DFT results

Within r²SCAN, SnSi2 (space group I-4m2) (at 4 GPa) is found to have a mean atomic volume of 23 Å3/atom.
Within r²SCAN, Y3SiC (space group Pm-3m) is found to have a mean atomic volume of 22 Å3/atom.
Within BEEF-vdW, TaTiVCu (space group No. 40) is found to have a mean atomic volume of 15 Å3/atom.
Within HSE, TaIr4Al5 (space group No. 123) is found to have a mean atomic volume of 14 Å3/atom.
Within HSE, KNaAg2C4N4 (space group No. 10) (at 6 GPa) is found to have a mean atomic volume of 15 Å3/atom.
Cs2HgF5 (space group No. 123) was studied in r²SCAN, where its mean atomic volume equals 23 Å3/atom.
Within AM05, B2 CoAl (space group Pm-3m) (+1% biaxial strain in the (111) plane) is found to have a mean atomic volume of 11 Å3/atom.
Within GGA-PBEsol, Ca3MgTe4 (space group Pm-3m) is found to have a mean atomic volume of 30 Å3/atom.
CaAl2C2 (space group No. 164) was studied in mBEEF, where its mean atomic volume equals 13 Å3/atom.
Within PET-OMAD-S (machine-learned potential), MgLaCu2 (space group No. 225) is found to have a mean atomic volume of 20 Å3/atom.
SrBi2O6 (space group P-31m) (at 12 GPa) was studied in GGA-PBEsol, where its mean atomic volume equals 14 Å3/atom. Experiment gives SrBi2O6 (P-31m) at ambient pressure a volume of 15.77 Å³/atom (diffraction).
Be3ZnSe4 (space group No. 215) was studied in vdW-DF3-opt1, where its mean atomic volume equals 18 Å3/atom.
scheelite CaWO4 was studied in GGA-PBEsol, where its mean atomic volume equals 13 Å3/atom. As measured, it has a volume of 13.03 Å³/atom (diffraction).
Within HSE, MoP2 (space group No. 36) (under biaxial strain of -1% in the (100) plane) is found to have a mean atomic volume of 14 Å3/atom.
Within Stillinger-Weber (force field), ordered CdS0.75Te0.25 (space group No. 6) is found to have a mean atomic volume of 27 Å3/atom.
Within LDA, Ba3SiSe2S2O (space group No. 8) is found to have a mean atomic volume of 27 Å3/atom.
EuOCl (space group No. 166) was studied in HSE, where its mean atomic volume equals 22 Å3/atom. As measured, EuOCl (P4/nmm) has a volume of 17.54 Å³/atom (diffraction).
Within LDA, ordered W0.5Mo0.5Rh (space group No. 65) is found to have a mean atomic volume of 14 Å3/atom.
Within GGA-PBEsol, InNbO4 (space group No. 18) is found to have a mean atomic volume of 12 Å3/atom. In the lab, InNbO4 (P2/c) shows a volume of 11.96 Å³/atom (diffraction).
LuYTa2O8 (space group P2) was studied in r²SCAN+rVV10, where its mean atomic volume equals 12 Å3/atom.
Within GGA-PBEsol, K2NaAs (space group No. 216) is found to have a mean atomic volume of 28 Å3/atom.
Within LDA, CaCu2SiS4 (space group No. 121) is found to have a mean atomic volume of 19 Å3/atom.
Within GGA-PBEsol, Ba2Ca2As2O (space group No. 139) is found to have a mean atomic volume of 26 Å3/atom.
Within AM05, L12 Ag3In (+1% uniaxial strain parallel to [111]) (remark: doubtful: the k-mesh, or the interpolation on it, may be too coarse) is found to have a mean atomic volume of 18 Å3/atom. Experimentally, unstrained Ag3In (Pm-3m) has a volume of 17.79 Å³/atom (diffraction).
Within SevenNet-0 (machine-learned potential), Gd5YAg4Al2 (space group I4/mmm) is found to have a mean atomic volume of 25 Å3/atom.
Ti2CS (space group No. 160) was studied in LDA, where its mean atomic volume equals 12 Å3/atom. As measured, Ti2CS (P63/mmc) has a volume of 12.49 Å³/atom (diffraction).
Within GGA-PBEsol, ordered Rb0.5Li0.5Br (space group No. 129) is found to have a mean atomic volume of 30 Å3/atom. When Rb0.5Li0.5Br (Cmcm) is measured, the volume is 31.56 Å³/atom (diffraction).
Within HSE, K2ZnGeCl6 (space group No. 146) (under biaxial strain of +1.5% in the (10-10) plane) is found to have a mean atomic volume of 35 Å3/atom.
Within LDA, Au2HgPbTe4 (space group I-42m) is found to have a mean atomic volume of 32 Å3/atom.
Within r²SCAN, YHfPt4Zn2 (space group No. 187) is found to have a mean atomic volume of 18 Å3/atom.
Within r²SCAN, HgTe (space group No. 216) (-1.5% uniaxial strain parallel to [110]) is found to have a mean atomic volume of 35 Å3/atom. Experiment gives unstrained HgTe (F-43m) a volume of 33.50 Å³/atom (diffraction).
Hf5Au (space group P4/mmm) was studied in MACE-MPA-0 (machine-learned potential), where its mean atomic volume equals 21 Å3/atom.